Computed values

InSbSeTe2 (R3m); PET-MAD-S 1.6+D3(BJ) (machine-learned potential); volume 30 Å³ per atom
Pt2GaAl2 (P3m1); GGA-PBE; volume 16 Å³ per atom
Bi3AsSeTe5 (Cm); r²SCAN; volume 33 Å³ per atom
CrN (P-6m2), ε_biax = +2.4% in the (11-20) plane; AM05; volume 8 Å³ per atom [expt.: unstrained CrN (Fm-3m): volume = 8.92 Å³/atom (diffraction)]
WGeSi (I4mm); revPBE; volume 15 Å³ per atom
BaMgTi2O6 (Pmm2); GGA-PBE; volume 14 Å³ per atom
TiNbN2 (P-6m2), 4 GPa; PET-OMAD-S (machine-learned potential); volume 10 Å³ per atom
Ga2PN (P-4m2), 4 GPa; GGA-PBE; volume 15 Å³ per atom